With r²SCAN+rVV10, we obtain for the (111) As<sub>4</sub>K<sub>2</sub>Zn<sub>5</sub> surface (No. 63) a specific surface energy of 0.61 J m⁻².
Calculations on LiRbS<sub>2</sub>Zn (No. 119) (temperature: 300, grain: 50) with DFT-PBEsol yield a κ<sub>lat</sub>,c (300 K, BTE, PBEsol) of 1.49 W/m·K.
With r²SCAN with the coupling to phonons, we obtain for Bi<sub>3</sub>Te<sub>4</sub> (No. 166) a r2SCAN Sommerfeld coefficient of 18.35 mJ/(mol K²).
Calculations on Ba<sub>3</sub>CaPd (No. 8) with DFT (LDA) yield a G of 9 GPa and a tensile modulus of 22 GPa.
With r²SCAN+rVV10, we obtain for zinc-blende BeSe (F-43m) a max. principal κ<sub>L</sub> (300 K, BTE, r2SCAN) of 105.47 W/m·K.
Calculations on MgBe2Te3 (Cc) (temperature: 300, mass of: Te, mass: 27.5) with Boltzmann equation in r²SCAN, with Te's mass set to 27.5 yield a r2SCAN Boltzmann-transport lattice thermal conductivity κ<sub>lat</sub> at 300 K, averaged over x, y and z, with the mass of one element artificially changed of 17.36 W/m·K, a largest principal value of the r2SCAN BTE lattice thermal conductivity tensor at 300 K with the mass of one element artificially altered of 17.95 W/m·K, a r2SCAN BTE phonon thermal conductivity κ<sub>ph</sub> in the direction of poorest heat conduction at 300 K, with one element assigned a different mass of 16.74 W/m·K, a lattice thermal conductivity anisotropy κ<sub>max</sub>/κ<sub>min</sub> at 300 K with one element's mass changed (BTE, r2SCAN) of 1.07, a r2SCAN BTE isotope-pure κ<sub>ph</sub> at T = 300 K, averaged over directions, with one element assigned a different mass of 18.08 W/m·K and a mean fractional linewidth ⟨Γ/ω⟩ at T = 300 K from the phonon BTE (r2SCAN, one element assigned a different mass) of 0.64 %.
With hybrid DFT (HSE06), we obtain for Ag2HgGeTe4 (I-4) a calculated E<sub>g</sub> (direct) of 0.52 eV.
With hybrid DFT (HSE06), we obtain for zavaritskite (bismuth oxyfluoride) (No. 129) a calculated bandgap of 4.51 eV. Experimentally, it has an optical gap of 3.67 eV (from a Tauc plot for an indirect gap, at an unstated temperature, by diffuse reflectance, on a powder).
Calculations on CuFe<sub>2</sub>O<sub>12</sub>V<sub>3</sub> (No. 2) with r²SCAN+U yield a bulk elastic modulus of 102 GPa.
Calculations on InRhSc<sub>2</sub> (No. 225) with DFT (r2SCAN) yield a density ρ of 6.60 g/cm^3, a decomposition energy ΔE<sub>d</sub> (compound minus competing phases) of 134 meV atom⁻¹, a cohesive energy per atom of 4.66 eV per atom and a density of states at the Fermi energy of 0.55 per eV per atom.
With r²SCAN+rVV10, we obtain for the (201) AgSnTe<sub>2</sub> surface (No. 123) (remark: perhaps lowered by a distortion) a specific surface energy of 0.47 J m⁻².
Calculations on NpO<sub>6</sub>Sr<sub>3</sub> (No. 148) (temperature: 300) with DFT (r2SCAN) yield a proportion of heat-carrying phonon scattering due to four-phonon interactions in an r2SCAN BTE calculation at 300 K of 3.0 % and a r2SCAN BTE mean free path Λ<sub>50</sub> at 50% thermal conductivity accumulation at 300 K of 80.2 nm.
With hybrid DFT (HSE06), we obtain for InSiSe3 (R-3) a calculated bandgap of 1.62 eV.
With DFT (r2SCAN), we obtain for BeCdSe<sub>2</sub> (No. 122) a ΔH<sub>f</sub> of -0.82 eV per atom.
Calculations on InS<sub>3</sub>Sc (No. 36) with HSEsol yield an average volume per atom of 23.3 Å^3/atom.
With phonons at Γ and the response to a field (r²SCAN), we obtain for CsCuLa<sub>2</sub>Se<sub>4</sub> (No. 63) a static relative permittivity supplied to AMSET of 13.5 and an effective POP energy of 22 meV.
Calculations on AsPd<sub>5</sub>Zn (No. 123) with DFT (r2SCAN) yield a G of 57 GPa and a tensile modulus of 154 GPa.
Calculations on Li<sub>2</sub>S<sub>2</sub>Zn (No. 156) with DD-RSH-CAM with spin-orbit coupling yield a calculated bandgap difference (lowest direct − fundamental, DD-RSH-CAM) of 0.00 eV.
With DFT (r2SCAN), we obtain for GaNi<sub>3</sub>Sc<sub>4</sub> (No. 229) a transport spin polarization (negative if minority spins dominate) of 0.00 %, a smallest principal value of the plasma frequency tensor of 4.80 eV, a largest principal plasma frequency of 4.80 eV, a ρλ of 10.6 10⁻¹⁶ Ω m², a ρ<sub>0λ</sub> along the optimal transport axis of 10.6 10⁻¹⁶ Ω m² and a ρ<sub>0λ</sub> along the worst transport axis of 10.6 10⁻¹⁶ Ω m².
Calculations on the (010) surface of Au8GeS6 (Pna21) with DFT (r2SCAN) yield a specific surface energy of 0.33 J m⁻².
With r²SCAN with independent particles and HSE06's gap, we obtain for Na5AsSe4Br2 (Amm2) a polarization-dependent absorption edge shift of 0.34 eV, a high-frequency dielectric constant ε<sub>∞</sub> in the independent-particle approximation of 3.94, a theoretical maximum solar cell efficiency for a film 500 nm thick of 8.4 % and an absorption coefficient at 589 nm of 0.00 per μm.
Calculations on Cu<sub>2</sub>HgSSiTe<sub>3</sub> (No. 8) with r²SCAN+rVV10 yield a κ<sub>L</sub> along a at 300 K (BTE, r2SCAN) of 1.47 W/m·K, a κ<sub>lat</sub>,b (300 K, BTE, r2SCAN) of 1.37 W/m·K, a phonon thermal conductivity along the c axis at 300 K from r2SCAN Boltzmann transport calculations of 1.22 W/m·K, a r2SCAN BTE mean free path Λ<sub>50</sub> at 50% thermal conductivity accumulation at 300 K of 27.5 nm, a κ<sub>L</sub> (avg., isotopically pure, 300 K, r2SCAN-BTE) of 1.30 W/m·K and a proportion of heat-carrying phonon scattering due to four-phonon interactions in an r2SCAN BTE calculation at 300 K of 21.1 %.
Calculations on LaBiS3 (P21/m) with r²SCAN+rVV10 yield a magnetic moment of 0.00 μB/atom.
Calculations on the (110) Fe<sub>3</sub>Zr surface (No. 221) with DFT (r2SCAN) yield a specific surface energy of 1.57 J m⁻².